compound	symmetry	theory	remark	result	observed
KTlI2	P-3m1	MACE-MPA-0 (machine-learned potential)	-	C44 7.85 GPa; Poisson's ratio from the Hill-averaged bulk and shear moduli 0.276; longitudinal wave speed c_L in a polycrystal 2.071 km s⁻¹; v_t (polycrystal) 1.153 km s⁻¹; Debye temperature from elastic constants 106.4 K	-
Nb-Mo-Co compound NbMoCo10	R-3, #148	SevenNet-0 (machine-learned potential)	-	C44 51.06 GPa; Poisson's ratio from the Hill-averaged bulk and shear moduli 0.373; longitudinal wave speed c_L in a polycrystal 5.368 km s⁻¹; v_t (polycrystal) 2.412 km s⁻¹; Debye temperature from elastic constants 357.0 K	-
MgScCH	P4/mmm, #123	SevenNet-l3i5 (machine-learned potential)	-	C44 81.23 GPa	-
Hf6TiC7 (hafnium titanium carbide)	R-3m, #166	SevenNet-0 (machine-learned potential)	-	C44 174.7 GPa; Poisson's ratio from the Hill-averaged bulk and shear moduli 0.254; longitudinal wave speed c_L in a polycrystal 6.201 km s⁻¹; v_t (polycrystal) 3.561 km s⁻¹; Debye temperature from elastic constants 510.8 K	-
Li2SnWTe6	R3	PET-OMat-S (machine-learned potential)	-	C44 3.46 GPa; Poisson's ratio from the Hill-averaged bulk and shear moduli 0.348; longitudinal wave speed c_L in a polycrystal 1.874 km s⁻¹; v_t (polycrystal) 0.904 km s⁻¹; Debye temperature from elastic constants 95.52 K	-
Ba2TiMnO6 (barium titanium manganese oxide)	P4/mmm, #123	PET-OMat-S (machine-learned potential)	not the ground state	C44 109.8 GPa	-
FeHfO3 (iron hafnium oxide)	R-3, #148	DFT-PBE	-	C44 8.29 GPa; largest atomic spin magnetic moment 3.406 Bohr magnetons; Poisson's ratio from the Hill-averaged bulk and shear moduli 0.421	-
CsKH6PbO6	R3	SevenNet-0 (machine-learned potential)	-	C44 11.33 GPa; Poisson's ratio from the Hill-averaged bulk and shear moduli 0.360; longitudinal wave speed c_L in a polycrystal 2.842 km s⁻¹; v_t (polycrystal) 1.330 km s⁻¹; Debye temperature from elastic constants 191.6 K	-
InGaSe3 (indium gallium selenide)	R32, #155	MACE-MPA-0 (machine-learned potential)	-	C44 4.21 GPa	-
Au3PS3	R3c, #161	PET-OMat-S (machine-learned potential)	-	C44 12.09 GPa; Poisson's ratio from the Hill-averaged bulk and shear moduli 0.386; longitudinal wave speed c_L in a polycrystal 2.314 km s⁻¹; v_t (polycrystal) 0.996 km s⁻¹; Debye temperature from elastic constants 119.0 K	-
wurtzite InSb	P63mc, #186	DFT-PBEsol	-	C44 16.37 GPa; Poisson's ratio from the Hill-averaged bulk and shear moduli 0.297; Vickers hardness (empirical model) 3.016 GPa; longitudinal wave speed c_L in a polycrystal 3.495 km s⁻¹; v_t (polycrystal) 1.876 km s⁻¹; Debye temperature from elastic constants 191.4 K	InSb (F-43m): Poisson's ratio = 0.298 (isotropic average of measured elastic constants), longitudinal speed of sound = 3.59 km/s (293 K), transverse speed of sound = 1.91 km/s (293 K); InSb (zinc blende, F-43m): microindentation hardness = 2.21 GPa (20 g load, PMT-3 microhardness tester); InSb (zincblende, F-43m): Debye temperature = 200 K (from elastic constants)
ordered AlP0.8As0.2	R3m, #160	GFN1-xTB (tight binding)	-	C44 31.32 GPa	-
Cd8SSe4Te3	P3m1	Stillinger-Weber (force field)	-	C44 24.46 GPa	-
BiPSTe2	R3m, #160	PBE+D3(BJ)	-	C44 32.06 GPa; Poisson's ratio from the Hill-averaged bulk and shear moduli 0.253; longitudinal wave speed c_L in a polycrystal 3.354 km s⁻¹; v_t (polycrystal) 1.928 km s⁻¹; Debye temperature from elastic constants 215.1 K	-
ordered Sn0.125Ge0.125Si0.75	R3m, #160	MACE-MPA-0 (machine-learned potential)	-	C44 34.86 GPa; Poisson's ratio from the Hill-averaged bulk and shear moduli 0.286; Vickers hardness (empirical model) 5.766 GPa; longitudinal wave speed c_L in a polycrystal 6.188 km s⁻¹; v_t (polycrystal) 3.387 km s⁻¹; Debye temperature from elastic constants 398.6 K	-
In2AlAs3 (indium aluminum arsenide)	P3m1, #156	DFT-PBE	doubtful	C44 25.01 GPa; Poisson's ratio from the Hill-averaged bulk and shear moduli 0.271; Vickers hardness (empirical model) 4.110 GPa; longitudinal wave speed c_L in a polycrystal 4.225 km s⁻¹; v_t (polycrystal) 2.370 km s⁻¹; Debye temperature from elastic constants 260.2 K	-
BaCd2PAs	P4mm, #99	DFT-PBE	-	C44 -2.32 GPa	-
InTe	P-6m2	PET-OMat-S+D3(BJ) (machine-learned potential)	-	C44 10.56 GPa	-
Pt2NCl	P-4m2	optB88-vdW	-	C44 28.64 GPa; Poisson's ratio from the Hill-averaged bulk and shear moduli 0.376; longitudinal wave speed c_L in a polycrystal 3.866 km s⁻¹; v_t (polycrystal) 1.721 km s⁻¹; Debye temperature from elastic constants 230.2 K	-
AgNiAsI	R3m	PET-OMat-S (machine-learned potential)	-	C44 7.38 GPa; Poisson's ratio from the Hill-averaged bulk and shear moduli 0.390; longitudinal wave speed c_L in a polycrystal 3.277 km s⁻¹; v_t (polycrystal) 1.393 km s⁻¹; Debye temperature from elastic constants 166.5 K	-
Na4RuO4	I4/m	MACE-MPA-0 (machine-learned potential)	-	C44 22.17 GPa; Poisson's ratio from the Hill-averaged bulk and shear moduli 0.251; longitudinal wave speed c_L in a polycrystal 4.702 km s⁻¹; v_t (polycrystal) 2.711 km s⁻¹; Debye temperature from elastic constants 372.4 K	-
MoTi2N3 (molybdenum titanium nitride)	P-3m1, #164	PET-MAD-S 1.6 (machine-learned potential)	-	C44 189.8 GPa; Poisson's ratio from the Hill-averaged bulk and shear moduli 0.286; longitudinal wave speed c_L in a polycrystal 8.195 km s⁻¹; v_t (polycrystal) 4.486 km s⁻¹; Debye temperature from elastic constants 699.7 K	-
ScBi2AlO6 (scandium bismuth aluminum oxide)	R3, #146	PET-OMat-S (machine-learned potential)	-	C44 48.94 GPa; Poisson's ratio from the Hill-averaged bulk and shear moduli 0.286; longitudinal wave speed c_L in a polycrystal 4.934 km s⁻¹; v_t (polycrystal) 2.703 km s⁻¹; Debye temperature from elastic constants 384.5 K	-
CuPt-ordered InP0.5As0.5	R3m, #160	GFN1-xTB (tight binding)	-	C44 16.93 GPa; Poisson's ratio from the Hill-averaged bulk and shear moduli 0.353; Vickers hardness (empirical model) 2.949 GPa; longitudinal wave speed c_L in a polycrystal 4.105 km s⁻¹; v_t (polycrystal) 1.954 km s⁻¹; Debye temperature from elastic constants 217.5 K	-
Pd	-	DFT (LDA)	-	C44 81.59 GPa	C44 = 71.73 GPa (fcc, single crystal, 300 K, adiabatic)
Ru4PbSi3 (ruthenium lead silicide)	R3, #146	PET-OMAD-S (machine-learned potential)	-	C44 79.59 GPa; Poisson's ratio from the Hill-averaged bulk and shear moduli 0.315; longitudinal wave speed c_L in a polycrystal 5.294 km s⁻¹; v_t (polycrystal) 2.753 km s⁻¹; Debye temperature from elastic constants 376.9 K	-
Al3V3N8 (aluminum vanadium nitride)	P-6, #174	MACE-MPA-0 (machine-learned potential)	-	C44 36.23 GPa; Poisson's ratio from the Hill-averaged bulk and shear moduli 0.371; longitudinal wave speed c_L in a polycrystal 7.626 km s⁻¹; v_t (polycrystal) 3.458 km s⁻¹; Debye temperature from elastic constants 495.8 K	-
AgCuAl2S4 (silver copper aluminum sulfide)	I-4, #82	MACE-MPA-0 (machine-learned potential)	-	C44 31.55 GPa; Poisson's ratio from the Hill-averaged bulk and shear moduli 0.348; longitudinal wave speed c_L in a polycrystal 5.165 km s⁻¹; v_t (polycrystal) 2.495 km s⁻¹; Debye temperature from elastic constants 306.4 K	-
ordered InTe0.5Se0.5	R3m, #160	PET-OMAD-S+D3(BJ) (machine-learned potential)	-	C44 12.39 GPa	-
Pb3Si5	R3m	PET-OMAD-S (machine-learned potential)	-	C44 21.03 GPa	-
TiSi4C5	P3m1	PET-OMat-S (machine-learned potential)	-	C44 56.32 GPa	-
Pt3IrAl4	R3	PET-OMat-S (machine-learned potential)	-	C44 76.02 GPa; Poisson's ratio from the Hill-averaged bulk and shear moduli 0.326; longitudinal wave speed c_L in a polycrystal 4.808 km s⁻¹; v_t (polycrystal) 2.444 km s⁻¹; Debye temperature from elastic constants 333.2 K	-